SnBe2GeP4 (I-4); SCAN; calculated width of the largest electronic gap close to E_F 1.141 eV; calculated HOMO-LUMO gap 1.141 eV
In2AgNi2(11-20) surface (P3m1), 8.6 Å thick layer; PBEsol; WF 4.4 eV
MoWLa2C3(0 1 0) surface (Cm), 5.1 Å thick layer; HISS; density of states within about 0.2 eV of the Fermi energy 0.257 states/eV per atom
Zn3MgS4 (I-42m), Au_Mg, 1/4 substitution; HSE06 (remark: doubtful); net spin magnetization integrated over the cell 1 μ_B
TaNbMo2 (Cmm2), (010) surface, 11.4 Å film; HSE12s+SOC; calculated band gap 0.0 eV
Ni5SiSe2, Ni_Se^{×} in a sheet, 32-atom cell, chemical potentials of the pure elements; HSE06 (remark: doubtful: it includes the strain energy of another functional's geometry); E_form 1.2 eV
NbFe4Pt5 (P4/mmm), (101) surface, 10.8 Å film; r2SCAN; magnetization M 1.5 μB per atom
In8AuPd6 (R-3); PBEsol; density of states within about 0.4 eV of the Fermi energy 0.350 states/eV per atom; VRH shear modulus G 35.97 GPa; modulus of elasticity (Hill average) 97.48 GPa; elastic stiffness constant C11 154.2 GPa; elastic stiffness constant C12 88.67 GPa; elastic stiffness constant C13 80.82 GPa
Zn4Ca5Ge (P4/mmm); r²SCAN+SOC (remark: doubtful: it includes the strain energy of another functional's geometry); formation energy -0.3 eV per atom
SnInY4C2(11-20) surface (P-6m2), 7.1 Å thick layer; r2SCAN; WF 2.3 eV
Ga4S4TeSe (Imm2); PET-OMat-S (machine-learned potential); mean atomic volume 26 A^3/atom
La2PoH4 (R-3m), Bi substituting for Po, 1 in 4; PBEsol; energy of substitution 1.6 eV
sodium ozonide(1 0 0) surface (Imm2), 9.3 Å thick layer; LDA; calculated band gap 0.0 eV
SnPbK2As2(11-20) surface (P3m1), 10.5 Å thick layer; r2SCAN; calculated band gap 0.6 eV
SnGeSi (I-4m2), V_Si^{×} (next to 4 Ge), 30-atom cell, chemical potentials of the pure elements; PBEsol; E_form 2.1 eV
NiAgRb2F6(1 1 0) surface (Fm-3m), 8.9 Å thick layer; HSE06; maximum local spin moment 1.057 μ_B
MgCdZn2Se4 (Pmm2), neutral Zn-on-Cd antisite, 32-atom cell; PBEsol; calculated width of the largest electronic gap close to E_F 1.212 eV; calculated HOMO-LUMO gap 1.212 eV
orthorhombic dicobalt silicide; PBEsol; density of states within about 0.4 eV of the Fermi energy 0.993 states/eV per atom; spin polarization near E_F -3.98 %; maximum local spin moment 0.301 μ_B
W2Ta2ZrHf3Si4 (Pm); r2SCAN; avg. distance from Hf to its 4 NNs 2.751 Å; avg. distance from Zr to its 4 NNs 2.747 Å
CsCl-type AgLa(1 1 0) surface (Pm-3m), 15.9 Å thick layer; HSE06 (remark: doubtful: it includes the strain energy of another functional's geometry); γ_surf 0.8 J/m2
Ra2TeH2(1 0 1) surface (I4/mmm), 4.2 Å thick layer; r2SCAN; ionization energy 3.3 eV
AuRb4Br3 (Cmmm), V_Br^{×} (site 2 of 2), 32-atom supercell; HSE06; calculated width of the largest electronic gap close to E_F 2.971 eV; calculated HOMO-LUMO gap 0.529 eV; net spin magnetization integrated over the cell 1 μ_B; maximum local spin moment 0.020 μ_B
HfTe(11-20) surface (P-6m2), 11.1 Å thick layer; HSEsol (remark: doubtful: it includes the strain energy of another functional's geometry); γ_surf 1.3 J/m2
Sr2H3B5O11 (C2), B_i^{×}, 42-atom supercell; HSE06; largest atomic shift in the host crystal 1.578 Å
diindium trisulfide (Cc); r2SCAN; mean atomic volume 26 A^3/atom [experimental value: In2S3 (R-3c): volume = 21.83 Å³/atom (diffraction)]
In3NiPd(10-10) surface (P-3m1), 15.4 Å thick layer; r2SCAN; average nearest-neighbor distance ⟨d_NN⟩ 2.631 Å; slab thickness between the outermost nuclei 14.31 Å; smallest interatomic separation 2.499 Å
ZnRh5Fe4 (P4/mmm); HSE06 (remark: doubtful: it includes the strain energy of another functional's geometry); formation energy -0.6 eV per atom
ZnSc3N2 (P6_3/mmc); r2SCAN; density of states within about 0.4 eV of the Fermi energy 0.460 states/eV per atom
Y5NiPb3 (P63/mcm), Co substituting for Ni, 1 in 4; PBEsol; density of states within about 0.4 eV of the Fermi energy 0.736 states/eV per atom
InPt8(1 0 0) surface (I4/mmm), 16.8 Å thick layer; HSE06 (remark: doubtful: it includes the strain energy of another functional's geometry); γ_surf 2.1 J/m2
Bi2S2Se (R-3m), nanosheet, 2 ML; rVV10; energy of cleavage 0.4 J/m2
Co8Pt (I4/mmm); HSE06 (remark: doubtful: the cells may be in different spin or electronic states, so their differences needn't come from the stated change); density of states within about 0.4 eV of the Fermi energy 0.410 states/eV per atom; spin polarization near E_F -59.00 %; maximum local spin moment 2.065 μ_B